{"formula": "CuLi₄NI₂", "sg": "Immm, #71", "xc": "DFT (LDA)", "volume [Å³ per atom]": 19}
{"formula": "AlScAg₂O₄", "sg": "P3̄m1, #164", "case": "(1,1) superlattice", "xc": "DFT (r2SCAN)", "remark": "doubtful", "hole mass (harmonic mean over directions) [m_e]": 0.802}
{"formula": "LiKSO4", "sg": "I-4", "case": "on the lattice of LiAgSO4", "xc": "r²SCAN+D3(BJ)", "theoretical band gap [eV]": 6.7}
{"formula": "δ-hafnium nitride", "case": "+1.6% axial strain along [111] at fixed cross-section", "xc": "optB88-vdW", "density of states within about 0.2 eV of the Fermi level [states/eV per atom]": 0.313, "mean Fermi velocity [10⁵ m/s]": 10.44, "energy relative to the unstrained cell [meV/atom]": 3.865, "uniaxial stress, positive in tension [GPa]": 6.593}
{"formula": "NiCu2Zn", "sg": "P4/mmm", "xc": "LAK", "remark": "doubtful", "mean Fermi velocity [10⁵ m/s]": 6.686}
{"formula": "beryllium telluride", "sg": "P4₂/mnm, #136", "case": "under an applied pressure of 2 GPa", "xc": "hybrid DFT (HSE06)", "theoretical band gap [eV]": 2.5, "measured": "BeTe (F-43m) at ambient pressure: band gap 2.8 eV (indirect)"}
{"formula": "Sn₄Te₅S", "sg": "C2/m, #12", "xc": "rVV10", "density [g/cm³]": 5.975, "mean distance to the nearest neighbour [Å]": 3.005, "lattice constant a [Å]": 21.25, "lattice constant b [Å]": 4.258, "lattice constant c [Å]": 7.452, "β of the conventional cell [°]": 109.4}
{"formula": "SiSSe", "sg": "C2/m, #12", "case": "-4.5% (001) biaxial strain", "xc": "HSE06+D3", "remark": "without LO-TO splitting", "highest zone-center phonon [cm⁻¹]": 611}
{"formula": "barium metasilicate", "sg": "R3̄m, #166", "case": "-1.5% [11̄00] uniaxial strain", "xc": "DFT-PBEsol", "static dielectric constant": 18, "measured": "unstrained BaSiO3 (P212121): static permittivity 11.1 (polycrystal, 92.4% dense, Hakki-Coleman resonator)"}
{"formula": "C49-titanium disilicide", "case": "+2% biaxial strain parallel to (100), zero out-of-plane strain", "xc": "DFT-PBEsol", "remark": "without LO-TO splitting", "highest zone-center phonon [cm⁻¹]": 441}
{"formula": "Cd₃BeSe₂Te₂", "sg": "C2, #5", "xc": "TM", "volume [Å³ per atom]": 28}
{"formula": "Ru₂YGe₂", "sg": "I4/mmm, #139", "case": "with the lattice vectors of CaRu₂Ge₂", "xc": "DFT (r2SCAN)", "lowest optical phonon at the zone centre (negative if imaginary) [cm⁻¹]": 98.55, "resistivity from phonons at 300 K (in the basal plane) [μΩ cm]": 28.40, "resistivity from phonons at 300 K (along c) [μΩ cm]": 15.03, "electron-phonon coupling constant λ": 0.312, "electrons' mean free path at 300 K [nm]": 7.391}
{"formula": "BaHSI", "sg": "P63mc", "xc": "DFT-PBEsol", "shear modulus (Hill average) [GPa]": 6.26, "Young's modulus (Hill average) [GPa]": 16.92, "elastic constant C11 [GPa]": 28.60, "elastic constant C12 [GPa]": 20.11, "elastic constant C13 [GPa]": 11.70}
{"formula": "WRh2", "sg": "Immm", "xc": "hybrid DFT (HSE06)", "density of states within about 0.2 eV of the Fermi level [states/eV per atom]": 0.604, "mean Fermi velocity [10⁵ m/s]": 6.020, "shear modulus (Hill average) [GPa]": 145.8, "Young's modulus (Hill average) [GPa]": 379.1, "Poisson's ratio (Hill average)": 0.301, "longitudinal speed of sound in a polycrystal [km/s]": 5.793}
{"formula": "PtSb2", "sg": "Pnnm", "xc": "DFT-PBEsol", "lowest optical phonon at the zone centre (negative if imaginary) [cm⁻¹]": 73.71}
{"formula": "HfZr3F8", "sg": "R3m", "xc": "rVV10", "hole mass (harmonic mean over directions) [m_e]": 0.997, "shear modulus (Hill average) [GPa]": 39.23, "Young's modulus (Hill average) [GPa]": 95.79, "elastic constant C11 [GPa]": 225.9, "elastic constant C12 [GPa]": 38.71}
{"formula": "Al₂InP₂Sb", "sg": "Imm2, #44", "case": "with the lattice vectors of InAl₂P₂As", "xc": "hybrid DFT (HSE06)", "theoretical smallest direct gap [eV]": 0.690}
{"formula": "CaRu2Zn2B", "sg": "P4/mmm", "xc": "HISS", "theoretical band gap [eV]": 0.0}
{"formula": "cadmium cyanamide", "sg": "R3̄m, #166", "case": "+1.2% shear, axes [112̄0] and [11̄00]", "xc": "DFT (r2SCAN)", "energy relative to the unstrained cell [meV/atom]": 0.178, "shear stress [GPa]": 0.360}
{"formula": "Au₆Mg₃CaLi₂", "sg": "Cmmm, #65", "xc": "DFT (r2SCAN)", "volume [Å³ per atom]": 18}
{"formula": "La2Ru4Si3GeN2", "sg": "Amm2", "xc": "BEEF-vdW", "density of states within about 0.4 eV of the Fermi level [states/eV per atom]": 0.423}
{"formula": "VK₂Cl₃F", "sg": "Immm, #71", "xc": "PET-OMat-S (machine-learned potential)", "remark": "not the ground state", "volume [Å³ per atom]": 25}
{"formula": "AlZrC₂", "sg": "P4/mmm, #123", "xc": "PET-OMat-S (machine-learned potential)", "elastic constant C44 [GPa]": 94.49, "Poisson's ratio (Hill average)": 0.251, "longitudinal speed of sound in a polycrystal [km/s]": 8.050, "transverse speed of sound in a polycrystal [km/s]": 4.639, "elastic Debye temperature [K]": 674.8}
{"formula": "Zn₃CdBeSe₅", "sg": "Imm2, #44", "xc": "DFT (r2SCAN)", "density [g/cm³]": 5.219, "mean distance to the nearest neighbour [Å]": 2.421, "lattice constant a [Å]": 3.971, "lattice constant b [Å]": 3.971, "lattice constant c [Å]": 28.75, "mean distance from the Be site to its 4 nearest neighbours [Å]": 2.309}
{"formula": "Mo₈W", "sg": "I4/mmm, #139", "case": "+3.6% biaxial strain parallel to (100), zero out-of-plane strain", "xc": "DFT (r2SCAN)", "remark": "without LO-TO splitting", "highest zone-center phonon [cm⁻¹]": 248}
{"formula": "Al₃Ni₄Pt₂Ge₃", "sg": "I4/mmm, #139", "xc": "SevenNet-l3i5 (machine-learned potential)", "remark": "doubtful: it relaxed to a cell whose proportions differ from the given one's by over 8%; without LO-TO splitting", "highest zone-center phonon [cm⁻¹]": 321}
{"formula": "SiGe", "sg": "R-3m", "case": "-0.75% biaxial strain in the (0001) plane", "xc": "B1WC", "theoretical band gap [eV]": 1.0, "measured": "Si0.5Ge0.5 (alloy, amorphous): optical gap 1.43 eV (film, hydrogenated a-Si,Ge:H, about 50 at.% Ge, magnetron sputtered, Tauc plot)"}
{"formula": "strontium aluminate", "sg": "Pnma, #62", "xc": "hybrid DFT (HSE06)", "formation energy [eV per atom]": -3.0, "measured": "SrAl2O4 (P21): formation enthalpy -2325 kJ/mol (298 K, Barin's thermochemical tables)"}
{"formula": "AgPt", "sg": "P4/nmm", "xc": "DFT-PBEsol", "density of states within about 0.2 eV of the Fermi level [states/eV per atom]": 0.875, "mean Fermi velocity [10⁵ m/s]": 4.047, "shear modulus (Hill average) [GPa]": 60.12, "Young's modulus (Hill average) [GPa]": 162.9, "elastic constant C11 [GPa]": 315.3, "elastic constant C12 [GPa]": 104.7}
{"formula": "ZnIr₂Zr", "sg": "P4/mmm, #123", "case": "+1.5% (110) biaxial strain", "xc": "hybrid DFT (HSE06)", "theoretical band gap [eV]": 0.0}
{"formula": "Zn₃MgSe₄", "sg": "P4̄3m, #215", "xc": "hybrid DFT (HSE06)", "electron effective mass [electron masses]": 0.15}
{"formula": "ReV₃", "sg": "Fm3̄m, #225", "xc": "DFT-PBEsol", "electron-phonon coupling constant λ": 0.421, "electrons' mean free path at 300 K [nm]": 7.903}